DFT results

1. AgGaSeS in Cc, temperature: 300: Boltzmann equation in PBEsol isotropic average of κph at room temperature from the Peierls-Boltzmann equation at the PBEsol level 0.90 W m⁻¹ K⁻¹, lowest directional κL at room temperature from the PBEsol phonon Boltzmann transport equation 0.82 W m⁻¹ K⁻¹, lattice thermal conductivity anisotropy κ_max/κ_min at room temperature (PBEsol, BTE) 1.23, average fractional linewidth Γ/ω at room temperature from the phonon BTE with PBEsol force constants 3.87 %, interband tunnelling share of κ_lat at room temperature (Boltzmann equation, PBEsol functional) 11.65 %
2. chalcopyrite CuGaTe2 in I-42d, temperature: 300: Boltzmann equation in PBEsol isotropic average of κph at room temperature from the Peierls-Boltzmann equation at the PBEsol level 12.93 W m⁻¹ K⁻¹, lowest directional κL at room temperature from the PBEsol phonon Boltzmann transport equation 12.90 W m⁻¹ K⁻¹, lattice thermal conductivity anisotropy κ_max/κ_min at room temperature (PBEsol, BTE) 1.00, average fractional linewidth Γ/ω at room temperature from the phonon BTE with PBEsol force constants 1.04 %, interband tunnelling share of κ_lat at room temperature (Boltzmann equation, PBEsol functional) 1.42 % [measured: thermal conductivity = 7.4 W/(m K) (300 K)]
3. B3 MgTe, temperature: 300: Boltzmann equation in PBEsol isotropic average of κph at room temperature from the Peierls-Boltzmann equation at the PBEsol level 10.73 W m⁻¹ K⁻¹, lowest directional κL at room temperature from the PBEsol phonon Boltzmann transport equation 10.73 W m⁻¹ K⁻¹, lattice thermal conductivity anisotropy κ_max/κ_min at room temperature (PBEsol, BTE) 1.00, average fractional linewidth Γ/ω at room temperature from the phonon BTE with PBEsol force constants 1.20 %, interband tunnelling share of κ_lat at room temperature (Boltzmann equation, PBEsol functional) 0.91 %
4. tetragonal GeO2, temperature: 300: Boltzmann equation in PBEsol isotropic average of κph at room temperature from the Peierls-Boltzmann equation at the PBEsol level 41.14 W m⁻¹ K⁻¹, lowest directional κL at room temperature from the PBEsol phonon Boltzmann transport equation 34.06 W m⁻¹ K⁻¹, lattice thermal conductivity anisotropy κ_max/κ_min at room temperature (PBEsol, BTE) 1.62, average fractional linewidth Γ/ω at room temperature from the phonon BTE with PBEsol force constants 0.91 %, interband tunnelling share of κ_lat at room temperature (Boltzmann equation, PBEsol functional) 0.59 % [measured: GeO2 (P42/mnm): thermal conductivity = 52.9 W/(m K) (film, 1100 nm, along c, 300 K, time-domain thermoreflectance)]
5. HgSnAs2 in I-42d, temperature: 300: Boltzmann equation in PBEsol (remark: without scattering by electrons) isotropic average of κph at room temperature from the Peierls-Boltzmann equation at the PBEsol level 1.37 W m⁻¹ K⁻¹, lowest directional κL at room temperature from the PBEsol phonon Boltzmann transport equation 1.37 W m⁻¹ K⁻¹, lattice thermal conductivity anisotropy κ_max/κ_min at room temperature (PBEsol, BTE) 1.01
6. chalcopyrite AgGaTe2, temperature: 300: Boltzmann equation in PBEsol isotropic average of κph at room temperature from the Peierls-Boltzmann equation at the PBEsol level 2.47 W m⁻¹ K⁻¹, lowest directional κL at room temperature from the PBEsol phonon Boltzmann transport equation 2.46 W m⁻¹ K⁻¹, lattice thermal conductivity anisotropy κ_max/κ_min at room temperature (PBEsol, BTE) 1.00, average fractional linewidth Γ/ω at room temperature from the phonon BTE with PBEsol force constants 2.63 %, interband tunnelling share of κ_lat at room temperature (Boltzmann equation, PBEsol functional) 3.47 % [measured: thermal conductivity = 1 W/(m K) (chalcopyrite, 300 K)]
7. BiTiO4 in P-1, temperature: 300: Boltzmann equation in PBEsol isotropic average of κph at room temperature from the Peierls-Boltzmann equation at the PBEsol level 2.82 W m⁻¹ K⁻¹, lowest directional κL at room temperature from the PBEsol phonon Boltzmann transport equation 2.54 W m⁻¹ K⁻¹, lattice thermal conductivity anisotropy κ_max/κ_min at room temperature (PBEsol, BTE) 1.22, average fractional linewidth Γ/ω at room temperature from the phonon BTE with PBEsol force constants 2.99 %, interband tunnelling share of κ_lat at room temperature (Boltzmann equation, PBEsol functional) 19.66 %
8. Cu2InBSe4 in I-4, temperature: 300: Boltzmann equation in PBEsol isotropic average of κph at room temperature from the Peierls-Boltzmann equation at the PBEsol level 3.59 W m⁻¹ K⁻¹, lowest directional κL at room temperature from the PBEsol phonon Boltzmann transport equation 3.38 W m⁻¹ K⁻¹, lattice thermal conductivity anisotropy κ_max/κ_min at room temperature (PBEsol, BTE) 1.09, average fractional linewidth Γ/ω at room temperature from the phonon BTE with PBEsol force constants 2.36 %, interband tunnelling share of κ_lat at room temperature (Boltzmann equation, PBEsol functional) 3.61 %
9. hexagonal CdS, temperature: 300: Boltzmann equation in PBEsol isotropic average of κph at room temperature from the Peierls-Boltzmann equation at the PBEsol level 12.66 W m⁻¹ K⁻¹, lowest directional κL at room temperature from the PBEsol phonon Boltzmann transport equation 12.27 W m⁻¹ K⁻¹, lattice thermal conductivity anisotropy κ_max/κ_min at room temperature (PBEsol, BTE) 1.09, average fractional linewidth Γ/ω at room temperature from the phonon BTE with PBEsol force constants 0.78 %, interband tunnelling share of κ_lat at room temperature (Boltzmann equation, PBEsol functional) 0.34 % [measured: thermal conductivity = 20 W/(m K) (283 K, handbook value)]
10. HgAlSbTe in R3m, temperature: 300: Boltzmann equation in PBEsol isotropic average of κph at room temperature from the Peierls-Boltzmann equation at the PBEsol level 2.41 W m⁻¹ K⁻¹, lowest directional κL at room temperature from the PBEsol phonon Boltzmann transport equation 1.63 W m⁻¹ K⁻¹, lattice thermal conductivity anisotropy κ_max/κ_min at room temperature (PBEsol, BTE) 1.71, average fractional linewidth Γ/ω at room temperature from the phonon BTE with PBEsol force constants 3.40 %, interband tunnelling share of κ_lat at room temperature (Boltzmann equation, PBEsol functional) 2.13 %
11. Ga2TeSe2 in I41md, temperature: 300: Boltzmann equation in PBEsol isotropic average of κph at room temperature from the Peierls-Boltzmann equation at the PBEsol level 1.61 W m⁻¹ K⁻¹, lowest directional κL at room temperature from the PBEsol phonon Boltzmann transport equation 1.49 W m⁻¹ K⁻¹, lattice thermal conductivity anisotropy κ_max/κ_min at room temperature (PBEsol, BTE) 1.13, average fractional linewidth Γ/ω at room temperature from the phonon BTE with PBEsol force constants 2.07 %, interband tunnelling share of κ_lat at room temperature (Boltzmann equation, PBEsol functional) 4.69 %